Calculated properties

| Formula | Space group | Case | Functional | Remark | Mean atomic volume [Å3/atom] | experiment |
|---|---|---|---|---|---|---|
| tetradymite-type Bi2Te2Se | R-3m | -3% uniaxial strain along [1-100] | LDA | - | 30.9 | - |
| LuZnNO | P4/mmm, no. 123 | - | r²SCAN+rVV10 | - | 11.8 | - |
| NiVF6 | R-3, no. 148 | - | BEEF-vdW | not the ground state | 12.7 | - |
| SnGe4Si | Imm2, no. 44 | - | GFN1-xTB (tight binding) | - | 25.2 | - |
| LaFBr2 | P63/mmc, no. 194 | - | BEEF-vdW | - | 29.1 | - |
| BiNbO4 (bismuth niobate) | Cm, no. 8 | - | r²SCAN | - | 15.5 | BiNbO4 (P-1): volume 13.55 Å³/atom (diffraction) |
| Sn4S5 | I4/m, no. 87 | +1.2% (110) biaxial strain | r²SCAN | - | 24.8 | - |
| Hf6PtAl2 | P-62m, no. 189 | -2% (11-20) biaxial strain | HSE06 | - | 19.8 | - |